{"formula": "AlB4P3As2", "sg": "R3m, No. 160", "case": "at 6 GPa", "xc": "GFN1-xTB (tight binding)", "theoretical smallest direct gap [eV]": 0.765}
{"formula": "hexagonal InGaO3", "sg": "P63/mmc", "case": "at 3 GPa", "xc": "rSCAN", "theoretical smallest direct gap [eV]": 2.548, "expt.": "InGaO3 (β-Ga2O3 type, C2/m) at ambient pressure: band gap = 3.3 eV (approximate)"}
{"formula": "InP (indium phosphide)", "case": "+1.8% shear strain between [001] and [110]", "xc": "HSE06", "theoretical smallest direct gap [eV]": 1.305, "energy relative to the unstrained cell [meV/atom]": 1.222, "shear stress [GPa]": 0.847, "expt.": "unstrained InP (cubic (-43m), F-43m): band gap = 1.35 eV"}
{"formula": "CdGeN2 (cadmium germanium nitride)", "sg": "R-3m, No. 166", "xc": "HSE06", "remark": "doubtful", "theoretical smallest direct gap [eV]": 0.375}
{"formula": "anticotunnite lithium oxide", "case": "+2.4% biaxial strain in the (001) plane", "xc": "r2SCAN+D3(BJ)-ATM", "theoretical smallest direct gap [eV]": 6.515}
{"formula": "BaSb2O6 (barium antimonate)", "sg": "P4/mmm, No. 123", "case": "-1% biaxial strain in the (001) plane", "xc": "HSE06", "remark": "doubtful", "theoretical smallest direct gap [eV]": 1.343}
{"formula": "WZ aluminum arsenide", "case": "-3.6% uniaxial strain along [0001], other dimensions held", "xc": "PBEsol", "theoretical smallest direct gap [eV]": 1.331, "expt.": "unstrained AlAs (F-43m): smallest direct gap = 3.1 eV (0 K, at zone centre)"}
{"formula": "LiYPtSi", "sg": "F-43m, No. 216", "xc": "WC", "theoretical smallest direct gap [eV]": 1.423}
{"formula": "MgAlGaSnAs4", "sg": "I-4, No. 82", "xc": "HSE06", "theoretical smallest direct gap [eV]": 1.504}
{"formula": "In4P3Sb", "sg": "Amm2", "xc": "HSE06", "theoretical smallest direct gap [eV]": 0.324}
{"formula": "defect chalcopyrite cadmium indium telluride", "xc": "DD-r2SCANH", "theoretical smallest direct gap [eV]": 1.879, "expt.": "smallest direct gap = 1.25 eV"}
{"formula": "ScHBrI", "sg": "R3m, No. 160", "xc": "r2SCAN+D3(BJ)", "theoretical smallest direct gap [eV]": 2.779}
{"formula": "Mg2Be3S4Se", "sg": "Imm2, No. 44", "xc": "SCAN", "theoretical smallest direct gap [eV]": 3.131}
{"formula": "Al2BAs3", "sg": "I-4m2, No. 119", "xc": "HSE06", "theoretical smallest direct gap [eV]": 1.636}
{"formula": "Rb2AsOF5", "sg": "I4mm, No. 107", "case": "+1% biaxial strain in the (110) plane, other dimensions held", "xc": "HSE06", "theoretical smallest direct gap [eV]": 5.466}
{"formula": "beta-magnesium silicide", "case": "+3% biaxial strain in the (110) plane, other dimensions held", "xc": "r2SCAN", "theoretical smallest direct gap [eV]": 1.961, "expt.": "unstrained Mg2Si (fluorite, Fm-3m): smallest direct gap = 2.1 eV (Γ15 to Γ1 transition, from optical spectra)"}
{"formula": "Cd3HgTe4", "sg": "R3m, No. 160", "case": "at 1 GPa", "xc": "r2SCAN", "theoretical smallest direct gap [eV]": 0.591, "expt.": "Cd0.75Hg0.25Te (alloy, F-43m): optical gap = 1.03 eV (film, electrodeposited, annealed at 300 C, optical absorption)"}
{"formula": "H", "sg": "Pa-3", "case": "at 3 GPa", "xc": "QSGW", "theoretical smallest direct gap [eV]": 16.11, "expt.": "H2 (solid, P63/mmc) at ambient pressure: band gap = 15.0 eV (solid molecular hydrogen)"}
{"formula": "NaLiSe", "sg": "F-43m", "xc": "r2SCAN", "theoretical smallest direct gap [eV]": 3.252}
{"formula": "Al3PAs2", "sg": "P3m1, No. 156", "xc": "DSH", "theoretical smallest direct gap [eV]": 3.120}
{"formula": "ScHOSe", "sg": "P21/m, No. 11", "xc": "BLYP", "theoretical smallest direct gap [eV]": 1.833}
{"formula": "Si2Ge3", "sg": "C2/m", "xc": "SOGGA", "theoretical smallest direct gap [eV]": 0.766}
{"formula": "cyclohexaselenium (selenium)", "case": "at 4 GPa", "xc": "DD-PBE0", "theoretical smallest direct gap [eV]": 1.470, "expt.": "Se (P3221) at ambient pressure: smallest direct gap = 1.95 eV (at an unstated temperature)"}
{"formula": "Pb4STe3", "sg": "R3m, No. 160", "xc": "HSE06", "theoretical smallest direct gap [eV]": 1.571}
{"formula": "AgGaSeTe", "sg": "Cc, No. 9", "case": "at 1.5 GPa", "xc": "HSE06", "theoretical smallest direct gap [eV]": 1.333}
{"formula": "Na6OTe2", "sg": "Fm-3m, No. 225", "xc": "LDA", "theoretical smallest direct gap [eV]": 0.922}
{"formula": "CsLi2Sb", "sg": "R-3m, No. 166", "xc": "HSE12", "theoretical smallest direct gap [eV]": 1.333, "hole mass (harmonic mean over directions) [m_e]": 0.322}
{"formula": "CsRbPdH4", "sg": "Pmmm", "xc": "WC", "theoretical smallest direct gap [eV]": 1.656}
{"formula": "CaAl2Te4", "sg": "P4/nbm, No. 125", "case": "+1% biaxial strain in the (001) plane", "xc": "LDA", "theoretical smallest direct gap [eV]": 1.290}
{"formula": "Pb2SeTe", "sg": "P4/nmm, No. 129", "case": "+2.4% biaxial strain in the (001) plane", "xc": "HSE06", "theoretical smallest direct gap [eV]": 0.957, "mean in-plane stress, positive in tension [GPa]": 2.594, "expt.": "unstrained PbSe0.5Te0.5 (alloy, Fm-3m): band gap = 0.3 eV (300 K, optical gap)"}
{"formula": "BaMg2O3", "sg": "Immm, No. 71", "case": "at 8 GPa", "xc": "GW (G0W0 from r2SCAN)", "theoretical smallest direct gap [eV]": 5.543}
{"formula": "1T-hafnium diselenide", "case": "at 3 GPa", "xc": "HSE06+D3(BJ)", "theoretical smallest direct gap [eV]": 1.782, "expt.": "HfSe2 (1T, P-3m1) at ambient pressure: smallest direct gap = 2.02 eV (reflectivity)"}